Simulation summary

Compound	Symmetry	experimental value	Functional	Atomic volume [Å3/atom]
Sc6Se2S	P21/c	-	r²SCAN	20.9
lacunar spinel GaV4Se8	F-43m	volume = 20.02 Å³/atom (diffraction)	r²SCAN	20.4
Ti6C5	C2/m	-	r²SCAN	11.1
MoF3	R-3c	volume = 14.10 Å³/atom (diffraction)	r²SCAN	14.2